First-principles data

Within rev-vdW-DF2, the Nb_Ta defect (next to 6 Te) in TaSTe (P6̄m2) (Nb doping level: 25%) is found to have a lattice constant a of 3.423 Å, a mean distance from the doped site to its 6 nearest neighbours of 2.797 Å and a change in volume per atom of 0.100 %.
Within DFT (PBEsol), PTaC₂(112̄0) surface (R3m) (9.1 Å thick layer) is found to have a calculated band gap of 0.0 eV.
The Cu_Co defect (next to 4 Co, 4 Fe and 4 Ni) in PtFeCo₃Ni₃ (P4mm) (8.33% Cu-doped, under -1.5% (001) epitaxial strain) was studied in DFT (PBE), where its density of states within about 0.4 eV of the Fermi level equals 1.097 states/eV per atom, its spin polarisation near the Fermi level equals -54.93 %, its net spin moment of the cell equals 38.31 μB and its largest spin moment on one atom equals 2.746 μB.
Within DFT (PBE), L12 Pd₃Fe (Pm3̄m) is found to have a lattice constant a of 3.888 Å, a density of 10.60 g/cm³, a mean distance to the nearest neighbour of 2.749 Å and a shortest distance between two atoms of 2.749 Å. In experiments on it, a = 3.848 Å (L1_2).
The neutral Ge_Si defect (site 2 of 4) in GeSi₄C₄Sn (P3m1) (relative to the pure elements, supercell of 30 atoms) was studied in PET-OMat-S (machine-learned potential), where its defect formation energy equals 1.0 eV.
The Ag_Zn defect in Cd₂ZnTe₃ (Cm) (substitution level 1/5) was studied in r2SCAN+rVV10, where its substitution energy equals 1.5 eV.
Within rigid-ion Morse (force field), cubic perovskite calcium titanate is found to have a shear modulus (Hill average) of 105.1 GPa, a Young's modulus (Hill average) of 263.4 GPa, an elastic constant C11 of 290.4 GPa, an elastic constant C12 of 121.8 GPa and an elastic constant C44 of 121.7 GPa. Measurements on CaTiO3 (perovskite, Pnma) find a shear modulus of 104 GPa (isotropic aggregate).
Co substituting for B in BAl3N4 (P-43m) (1 in 4) was studied in DFT (LDA) (remark: doubtful), where its net spin moment of the cell equals 4 μB.
Within DFT (PBEsol), the Zn_Co defect in TaNbCo₄ (F4̄3m) (substitution level 1/16) is found to have a substitution energy of 0.3 eV.
Within revPBE, GaAl₂P₃(112̄0) surface (P3m1) (3.9 Å thick layer) is found to have an ionization energy of 5.7 eV.
CdZnGeO₄ (Pmma) was studied in DFT (PBE), where its calculated band gap equals 0.6 eV.
Within DFT (LDA), the neutral Sᵢ defect in WSSe (P6̄m2) (relative to the pure elements, supercell of 24 atoms) (remark: doubtful: it includes the strain energy of another functional's geometry) is found to have a defect formation energy of 2.2 eV.
Within DFT (LDA), CdHgS₂(100) surface (Pca2₁) (7.2 Å thick layer) is found to have an electron affinity of 4.8 eV.
HfZr2TiN4 (P4/mmm) was studied in DFT (PBEsol), where its density of states within about 0.4 eV of the Fermi level equals 0.407 states/eV per atom.
lead titanate (Amm2) was studied in SevenNet-l3i5 (machine-learned potential), where its highest zone-centre vibration of the computed cell equals 763.1 cm⁻¹.
A nanosheet of CdI2-type hafnium disulfide (4L) was studied in hybrid DFT (HSE06), where its calculated band gap equals 1.9 eV. When bulk HfS2 (P-3m1) is measured, the band gap is 1.9 eV.
The neutral V_N defect (next to 3 Al, 1 In and 2 Sc) in ScInAl₂N₄ (P2/m) (cell size N_atoms = 32) was studied in DFT (PBEsol), where its mean outward shift of the defect site's first shell of neighbours equals 0.052 Å and its largest shift of a host atom equals 0.285 Å.
Within SevenNet-0 (machine-learned potential), the Mo_Hf defect (next to 2 C and 4 N) in Hf₂CN (P1̄) (substitution level 1/16) is found to have a substitution energy of 3.2 eV.
Within DFT (PBEsol), the Sn_Sb defect in Al₂AsSb (P4̄m2) (substitution level 1/8) is found to have a calculated widest gap near the Fermi level of 0.387 eV and a calculated gap between filled and empty levels of 0.000 eV.
Within DFT (LDA), Cd₂SeTe(112̄0) surface (P3m1) (8.9 Å thick layer) is found to have a calculated smallest direct gap of 1.603 eV.
Within DFT (r2SCAN), AlB₂P₃(112̄0) surface (P3m1) (3.4 Å thick layer) (remark: doubtful: it includes the strain energy of another functional's geometry) is found to have a surface energy of 0.7 J/m2.
Within rev-vdW-DF2, a sheet of BN (P-6m2) (1 layer) is found to have an ionization energy of 6.0 eV.
A (100)-oriented film of germanium telluride (approximately 12 Å thick, with Pb on the outermost Ge sites) was studied in r2SCAN+rVV10, where its calculated band gap equals 0.0 eV.
Within DFT (PBEsol), the Bi_Si defect in PtPdGeSi (Pmn2₁) (Bi doping level: 12.5%) is found to have a density of states within about 0.4 eV of the Fermi level of 0.304 states/eV per atom.
Within DFT (PBE), Pd₄Se₃S₅ (R3) is found to have an energy of formation of -0.2 eV/atom.
InGaAs₂ (P3m1) (at a (0001) biaxial strain of -1.5%) was studied in hybrid DFT (HSE06), where its calculated widest gap near the Fermi level equals 0.346 eV and its calculated gap between filled and empty levels equals 0.346 eV. Experiment gives Ga0.5In0.5As (alloy, F-43m) a band gap of 0.72 eV (polycrystal, 300 K, direct, n = 5e16 to 2.5e18 cm-3, photoconductivity).
PtSeTe(112̄0) surface (P3m1) (7.9 Å thick layer) was studied in DFT (PBEsol), where its surface energy equals 1.0 J/m2.
InGa2Al3As4P2 (P1) was studied in DFT (PBEsol), where its mean distance from As to its 4 nearest neighbours equals 2.482 Å.
Within DFT (PBEsol), RuFe₂Pt (P4/mmm) is found to have a lattice constant a of 3.823 Å and a lattice constant c of 3.490 Å.
FeTi (Pm3̄m) was studied in PET-OMat-S (machine-learned potential), where its volume equals 13 Å³/atom. In the lab, it shows a volume of 13.18 Å³/atom (diffraction).
Within Stillinger-Weber (force field), ZnCd₇S₂Se₂Te₄ (Pm) is found to have a shear modulus (Hill average) of 25.91 GPa, a Young's modulus (Hill average) of 66.42 GPa, a highest zone-centre vibration of the computed cell of 347.4 cm⁻¹, an energy of mixing from Cd4SSeTe2 and Zn4SSeTe2 in the R3m structure of -3.770 meV/atom, a Poisson's ratio (Hill average) of 0.282 and a longitudinal speed of sound in a polycrystal of 3.894 km/s.
Fe₃Co₂Al(110) surface (P4/mmm) (7.9 Å thick layer) was studied in DFT (r2SCAN) (remark: doubtful: it includes the strain energy of another functional's geometry), where its surface energy equals 2.2 J/m2.